Computed values

| formula | symmetry | functional | result | observed |
|---|---|---|---|---|
| FLuS | R-3m, rhombohedral | r2SCAN | bulk modulus 90 GPa | - |
| HfNCl | R-3m | HSE06 | theoretical smallest valence-to-conduction band separation at the same k-point 3.63 eV | smallest direct gap = 4.0 eV (powder, optical spectroscopy) |
| As4CeFe4Na | P4/mmm, tetragonal | r2SCAN | mass density 6.01 g/cm3; E_hull (compound itself excluded from the hull) 32 meV/atom; atomisation energy per atom 4.01 eV atom⁻¹; density of states at the Fermi level 0.27 per eV per atom | - |
| As15CrZr16 | Im-3m, cubic | r2SCAN | bulk modulus 119 GPa | - |
| Hf4CN | I41md | r2SCAN | bulk modulus 194 GPa | - |
| AlCu2GaS2Se2 | C2, monoclinic | DD-r²SCANH with spin-orbit coupling | theoretical band gap Eg 2.30 eV | - |
| Nb6O16Sr | Amm2, orthorhombic | HSE06 | theoretical smallest valence-to-conduction band separation at the same k-point 3.79 eV | - |
| La5NO2S4 | C2/m, monoclinic | HSE06 | theoretical smallest valence-to-conduction band separation at the same k-point 2.76 eV; theoretical band gap with SOC 2.27 eV | - |